At the r2SCAN+U level, Co2Sr3O6 in No. 44 shows a volume of 13.6 Å³ per atom.
At the r²SCAN level, HgP2N4 in No. 82 shows a volume of 11.9 Å³ per atom.
At the r2SCAN+rVV10 level, ordered CoTe0.5S0.5 in No. 59 shows a volume of 15.9 Å³ per atom.
According to r2SCANh, TaHf3Lu3O13 in No. 146 has a volume of 11.6 Å³ per atom.
At the r²SCAN level, Ni9ThSi4 in No. 141 shows a volume of 13.1 Å³ per atom.
At the r²SCAN level, Co3V in No. 194 shows a volume of 10.8 Å³ per atom. In experiments on Co3V (P6/mmm), the volume is 11.21 Å³/atom (diffraction).
According to r2SCAN+U, Li2Mn3F12 in P312 has a volume of 10.7 Å³ per atom.
At the r2SCAN+rVV10 level, SnSe in No. 164 shows a volume of 30.3 Å³ per atom. Experiment gives SnSe (Fm-3m) a volume of 27.27 Å³/atom (diffraction).
According to r²SCAN, LaNi8 in R-3m has a volume of 13.1 Å³ per atom.
According to r²SCAN, SnCdNa2 in No. 216 has a volume of 23.7 Å³ per atom. In the lab, SnCdNa2 (P63/mmc) shows a volume of 27.25 Å³/atom (diffraction).
At the PBE level, BiWSe3 in P21 shows a volume of 27.9 Å³ per atom.
At the r2SCAN+rVV10 level, CsHgBr3 in P63/mmc shows a volume of 34.3 Å³ per atom. Measurements on CsHgBr3 (P32) find a volume of 37.04 Å³/atom (296 K, diffraction).
According to r2SCAN+U, Cs3NiO6 in No. 2 has a volume of 23.7 Å³ per atom.
At the r²SCAN level, Al4Cr2Sc in No. 139 shows a volume of 16.1 Å³ per atom.
According to r2SCAN+rVV10, PtTl2S2 in No. 157 has a volume of 24.1 Å³ per atom.
At the r²SCAN level, GaNi4Mn2Ge in No. 123 shows a volume of 12.0 Å³ per atom.